* rubidium mercury scandium telluride (RbHg2ScTe4) (No. 23): r²SCAN bulk modulus K 12 GPa
* Ga4B3N7 (No. 160): PET-OMAD-S (machine-learned potential) bulk modulus K 232 GPa
* Ag5Au3 intermetallic (No. 10): HSE bulk modulus K 108 GPa
* Ba5Sb2OSe (P4/mmm): MACE-MPA-0 (machine-learned potential) bulk modulus K 32 GPa
* Bi4SSeTe4 (No. 8): PET-MAD-S 1.6+D3(BJ) (machine-learned potential) bulk modulus K 33 GPa
* Cs2SiCl5Br (No. 107): PET-MAD-S 1.6 (machine-learned potential) bulk modulus K 11 GPa
* FeCo3Ag intermetallic (No. 63): EAM (force field) bulk modulus K 147 GPa
* MgLi2SiS4 (No. 39): PET-OMat-S (machine-learned potential) bulk modulus K 31 GPa
* Pd2AuAgSn4 intermetallic (No. 164), at the lattice parameters of Pd2AuCuSn4: GGA-PBEsol bulk modulus K 131 GPa
* TiTa3 intermetallic (No. 225): GGA-PBEsol bulk modulus K 181 GPa
* MgZrPdHg (F-43m): r²SCAN bulk modulus K 114 GPa
* titanium silicide (Ti5Si) (No. 65): GGA-PBEsol (remark: doubtful: it relaxed to a cell whose proportions differ from the given one's by over 8%) bulk modulus K 131 GPa
* barium cadmium oxide (Ba2CdO3) (No. 139): SevenNet-l3i5 (machine-learned potential) bulk modulus K 49 GPa
* Ag2HgSnSTe3 (Cc): r²SCAN bulk modulus K 43 GPa
* beryllium manganese oxide (BeMnO2) (No. 122), at the lattice parameters of BeCdO2: PET-OMat-S (machine-learned potential) bulk modulus K 98 GPa
* yttrium palladium phosphide (YPdP) (No. 187): r²SCAN bulk modulus K 124 GPa
* rock salt InN, at the lattice parameters of HfN: GGA-PBEsol (remark: doubtful: two programs disagree under PBEsol) bulk modulus K 286 GPa [measured: unstrained InN (Fm-3m): bulk modulus 170 GPa]
* Ti2NiCd5 intermetallic (No. 139): MACE-MPA-0 (machine-learned potential) bulk modulus K 83 GPa
* strontium palladium hydride (Sr2PdH4) (No. 139): SevenNet-l3i5+D3(BJ) (machine-learned potential) bulk modulus K 34 GPa
* MnFe7 intermetallic (No. 229): PET-OMat-S (machine-learned potential) bulk modulus K 142 GPa
* Mo6SnGa intermetallic (No. 123): PET-MAD-S 1.6 (machine-learned potential) bulk modulus K 198 GPa
* C9H8BrNTe (P-1): rVV10 bulk modulus K 12 GPa
* magnesium lead sulfide (MgPb4S5) (No. 166): PET-MAD-S 1.6 (machine-learned potential) bulk modulus K 59 GPa
* CuPdSn6 intermetallic (No. 148): SevenNet-l3i5 (machine-learned potential) bulk modulus K 52 GPa
* Mg4Pt2PdIn intermetallic (No. 166): GGA-PBEsol bulk modulus K 100 GPa
* CaCuAuGeS4 (No. 5): PET-OMAD-S+D3(BJ) (machine-learned potential) bulk modulus K 58 GPa
* MgIn2SiN4 (I-42m): GGA-PBEsol bulk modulus K 155 GPa
* platinum selenide (Pt3Se2) (No. 155): r²SCAN bulk modulus K 132 GPa
* Ca4Ag4Bi3Sb (I4mm): PET-OMAD-S (machine-learned potential) bulk modulus K 45 GPa
* NbGe7C8 (No. 156): PET-OMat-S (machine-learned potential) bulk modulus K 163 GPa
* Sr3Fe2O4I2 (No. 139): GGA-PBEsol bulk modulus K 30 GPa
* zirconium carbide (Zr2C) (No. 164), at the lattice parameters of Ti2C: GGA-PBEsol bulk modulus K 247 GPa